PBE run on AlSc3N4 (space group C2/m), (010) surface plane, film thickness 7.8 Å finished: ionization energy = 3.49 eV
LDA run on titanium aluminide (TiAl) (space group Pmmm) finished: density of states within about 0.4 eV of the Fermi level = 1.022 states/eV per atom
r2SCAN run on TiHf2N3 (space group C2/m), (100) surface plane, film thickness 19.9 Å (remark: doubtful: it includes the strain energy of another functional's geometry) finished: surface energy = 1.79 J/m²
MACE-MPA-0+D3(BJ) (machine-learned potential) run on BiSbSe2Te (space group C2/m), atomically thin sheet, thickness 1 layer finished: formation energy = -0.22 eV per atom
PBEsol run on TiIrO4 (space group Cmmm), Cl substituting for O (next to 1 Ir and 2 Ti), 1 in 16 finished: lattice constant a = 6.563 Å, lattice constant b = 6.384 Å, lattice constant c = 3.122 Å, mean distance from the doped site to its 3 nearest neighbours = 2.346 Å, change in volume per atom = 3.053 %
PBE+D3(BJ) run on W3NbS8 (space group Pmm2), neutral S vacancy defect (Vac_S) (site 1 of 4), 24-atom supercell, referenced to the pure elements finished: formation energy = 3.66 eV
vdW-DF-cx run on NiTiSi2 (space group Pmn2_1), (100) surface plane, film thickness 7.6 Å (remark: doubtful: it includes the strain energy of another functional's geometry) finished: surface energy = 1.81 J/m²
LDA run on α-SnO (space group P4/nmm) finished: formation energy = -1.54 eV per atom; vs experiment: formation enthalpy = -1.481 eV/atom (298 K)
PBEsol run on Al3CuHf2 (space group Cm), (010) surface plane, film thickness 4.3 Å finished: density of states within about 0.2 eV of the Fermi level = 0.847 states/eV per atom
SevenNet-0 (machine-learned potential) run on Sn2Ag2Sr (space group I4/mmm) (remark: doubtful: it relaxed to a cell whose proportions differ from the given one's by over 8%) finished: formation energy = -0.39 eV per atom
PBE run on orthorhombic CuSrO2 finished: density of states within about 0.2 eV of the Fermi level = 0.177 states/eV per atom
LDA run on Al2GaN3 (space group R3), Sn substitutional on Ga (Sn_Ga) (site 1 of 2), 1/8 substitution (remark: doubtful: it includes the strain energy of another functional's geometry) finished: substitution energy = 3.47 eV
PBEsol run on In3Ga2Sb5 (space group C2) finished: volume = 32.1 Å³ per atom
vdW-DF run on Ga2AlN3 (space group Cmc2_1), O substitutional on N (O_N) (next to 2 Al and 2 Ga), 16.7% O-doped (remark: doubtful: the moment doesn't fit the electron count, so bands are partly filled on this k-mesh) finished: net spin moment of the cell = 0.508 μB, largest spin moment on one atom = 0.106 μB
MACE-MPA-0 (machine-learned potential) run on hexagonal Y2O2S (space group P-3m1), (11-20) surface, 7.5 Å film finished: surface energy = 1.10 J/m²
vdW-DF-cx run on Heusler AlRu2Nb, (110) surface plane, film thickness 8.6 Å finished: work function = 4.37 eV
LDA run on MgCdS2 (space group P3m1), As substituting for S (next to 3 Cd and 1 Mg), 1 in 18 finished: net spin moment of the cell = 1 μB, largest spin moment on one atom = 0.519 μB
revTPSS run on Cu2Sb-type MnAlGe (space group P4/nmm), neutral Ge vacancy, 24-atom cell finished: density of states within about 0.4 eV of the Fermi level = 0.401 states/eV per atom, spin polarisation near the Fermi level = -15.47 %, net spin moment of the cell = 16.19 μB, largest spin moment on one atom = 2.059 μB
LDA run on InGa2Al2As5 (space group Cm) finished: theoretical widest gap near the Fermi level = 0.258 eV, theoretical gap between filled and empty levels = 0.258 eV
PBE run on PbMg4P2As2 (space group P4/mmm) (remark: doubtful) finished: density of states within about 0.4 eV of the Fermi level = 0.479 states/eV per atom
PBEsol run on Mn3Ge (space group Pm-3m), neutral Mn vacancy, 32-atom cell finished: density of states within about 0.4 eV of the Fermi level = 1.134 states/eV per atom, spin polarisation near the Fermi level = 38.00 %, net spin moment of the cell = 39.01 μB, largest spin moment on one atom = 1.897 μB
LDA run on PbSnTe2 (space group R-3m), I substitutional on Te (I_Te), 1/14 substitution (remark: doubtful: it includes the strain energy of another functional's geometry) finished: substitution energy = -0.12 eV
PBEsol run on In2TeSe (space group P4/mmm) finished: theoretical band gap = 0.00 eV
SevenNet-0 (machine-learned potential) run on PbSn3PdFe (space group C2) finished: formation energy = -0.10 eV per atom
r²SCAN+rVV10 run on Ni3Pd3Rb4S8 (space group C2), Cr substitutional on Ni (Cr_Ni) (site 3 of 3), 1/6 substitution finished: net spin moment of the cell = 4 μB, largest spin moment on one atom = 3.219 μB
PBE run on chalcopyrite copper gallium diselenide, (110) surface plane, film thickness 7.8 Å finished: electron affinity = 3.85 eV; vs experiment: CuGaSe2 (I-42d): electron affinity = 4 eV
r²SCAN+D3(BJ)-ATM run on GaIn4As2Sb3 (space group Cm), (010) surface plane, film thickness 8.9 Å (remark: doubtful: it includes the strain energy of another functional's geometry) finished: surface energy = 0.53 J/m²
HSE06 run on NiAs-type chromium monotelluride finished: magnetic moment = 1.99 μB per atom; vs experiment: saturation moment per atom = 1.25 μB (0 K)
PBEsol run on HfZr2TiO8 (space group I-42m) finished: volume = 10.8 Å³ per atom
r2SCAN run on Hg3Mg5 (space group P6_3/mcm) finished: lattice constant a = 8.261 Å, lattice constant c = 5.805 Å; vs experiment: a = 8.26 Å (Mn5Si3 type)
PBEsol run on SnGe7 (space group Amm2) finished: density of states within about 0.4 eV of the Fermi level = 0.070 states/eV per atom
SevenNet-l3i5 (machine-learned potential) run on akimotoite (magnesium metasilicate) (space group R-3) finished: volume = 9.1 Å³ per atom; vs experiment: volume = 8.75 Å³/atom (diffraction)